DFT results

Compound  Symmetry  System  Method  Remark  Volume per atom [Å^3/atom]  measured
HfSnGe2O8  No. 35  -  LDA  -  10.6  -
Mn2Fe2Co  No. 8  +1.2% biaxial strain parallel to (001)  MEAM (force field)  -  11.9  -
YVSi3  No. 194  -  PBE  -  16.9  -
KScCd2F8  No. 8  -  WC  -  18.1  -
Eu4Rh7As6  Im-3m  -  PBE+U  -  18.6  -
Y2Sc3In2N7  No. 160  -0.5% biaxial strain parallel to (0001)  PBEsol  -  12.4  -
Si3CGe2  No. 156  +2.25% biaxial strain parallel to (0001)  GFN1-xTB (tight binding)  -  19.5  -
Zr2CN  C2/m  +2.4% biaxial strain in the (001) plane  PBE  -  13.1  -
HfNb7N8  Cmmm  -  r²SCAN  -  10.9  -
ordered Sn0.2Si0.8  No. 166  -  PET-OMAD-S (machine-learned potential)  -  22.6  -
CrFeHgZn  No. 99  under 8 GPa pressure  SevenNet-0 (machine-learned potential)  not the ground state  14.0  -
Cd3Mg4O7  No. 44  ε_[010] = -1%, uniaxial  PET-OMat-S (machine-learned potential)  -  14.1  -
IrCoNi2Si4  No. 6  -1.2% biaxial strain parallel to (001)  PBEsol  -  12.2  -
beta-mercuric sulfide  No. 216  -  PET-OMat-S (machine-learned potential)  -  27.0  volume = 25.05 Å³/atom (diffraction)
ordered In0.5Al0.5N  No. 156  -  PBE  -  13.2  -
Ti2CoSi  No. 216  +2% biaxial strain parallel to (001)  LDA  -  13.0  -
Co2NiSi6  No. 139  ε_[100] = -2%, uniaxial  PBE  -  12.8  -
Ti3VSi8  C222  +2% biaxial strain in the (001) plane  PBEsol  -  13.9  -
WMoO6  P4/mmm  at 5 GPa  PBEsol  -  13.4  -
Cu2CdSiSe4  No. 82  ε_[001] = +1.5%, uniaxial  PBEsol  -  22.2  -
CuInSe2  P63/mmc  -  SevenNet-0 (machine-learned potential)  -  27.2  CuInSe2 (I-42d): volume = 24.26 Å³/atom (diffraction)
NiAs-type PtPb  -  -0.5% biaxial strain parallel to (10-10)  PBE  -  22.9  unstrained PtPb (P63/mmc): volume = 21.49 Å³/atom (diffraction)
tetragonal lead bismuth niobate  -  under 4 GPa pressure  PBE+D3(BJ)  -  13.1  PbBi2Nb2O9 (I4/mmm) at ambient pressure: volume = 13.78 Å³/atom (diffraction)
calcium fluoride (CaF2)  No. 225  -2.4% biaxial strain parallel to (001)  PBEsol  -  12.8  unstrained CaF2 (Fm-3m): volume = 13.50 Å³/atom (100 K, diffraction)